{"compound": "Ga2B2N3As", "space_group": "Pmm2, No. 25", "system": "pressurized to 3 GPa", "method": "rVV10", "cell volume per atom [Å3/atom]": 14}
{"compound": "Mg2HgSeTe2", "space_group": "P3m1, No. 156", "system": "+2.4% (0001) biaxial strain", "method": "PBE+D3(BJ)", "cell volume per atom [Å3/atom]": 32}
{"compound": "Al2PAs", "space_group": "P-4m2, No. 115", "method": "PET-OMAD-S (machine-learned potential)", "cell volume per atom [Å3/atom]": 22}
{"compound": "NiAs-type MgS", "method": "LDA", "cell volume per atom [Å3/atom]": 17, "expt.": "MgS (Fm-3m): volume = 17.61 Å³/atom (diffraction)"}
{"compound": "Al3GaPAs3", "space_group": "Pm, No. 6", "method": "PET-OMAD-S (machine-learned potential)", "cell volume per atom [Å3/atom]": 22}
{"compound": "SnZnHgS4", "space_group": "I-4, No. 82", "system": "-4.5% uniaxial deformation along [110]", "method": "GGA-PBEsol", "cell volume per atom [Å3/atom]": 23}
{"compound": "GaCrS2Br2", "space_group": "Pmm2, No. 25", "method": "rev-vdW-DF2", "cell volume per atom [Å3/atom]": 23}
{"compound": "Ge7Si", "space_group": "Cmm2, No. 35", "system": "-1% (001) biaxial strain", "method": "GGA-PBEsol", "cell volume per atom [Å3/atom]": 22}
{"compound": "SnGeS4", "space_group": "P-3m1, No. 164", "method": "rVV10", "cell volume per atom [Å3/atom]": 22}
{"compound": "Pd2TeSe3", "space_group": "P2_1, No. 4", "system": "+0.5% uniaxial deformation along [001]", "method": "GGA-PBEsol", "cell volume per atom [Å3/atom]": 20}
{"compound": "Pt2Si3", "space_group": "P6_3/mmc, No. 194", "system": "+1% uniaxial deformation along [1-100]", "method": "GGA-PBE", "cell volume per atom [Å3/atom]": 16}
{"compound": "IrTiO4", "space_group": "Pmmm, No. 47", "system": "+1% uniaxial deformation along [010]", "method": "MACE-MPA-0 (machine-learned potential)", "cell volume per atom [Å3/atom]": 11}
{"compound": "Ag2HgGeS4", "space_group": "I-4", "method": "PBE+D3(BJ)", "cell volume per atom [Å3/atom]": 23}
{"compound": "Ti4CN", "space_group": "I-4m2, No. 119", "method": "SevenNet-l3i5 (machine-learned potential)", "cell volume per atom [Å3/atom]": 13}
{"compound": "ScGaN2", "space_group": "P4/mmm", "method": "GGA-PBE", "cell volume per atom [Å3/atom]": 11}
{"compound": "MnBaSb2", "space_group": "I4/mmm, No. 139", "system": "pressurized to 1 GPa", "method": "SevenNet-0 (machine-learned potential)", "cell volume per atom [Å3/atom]": 30, "expt.": "MnBaSb2 (I4/mmm) at ambient pressure: volume = 31.22 Å³/atom (diffraction)"}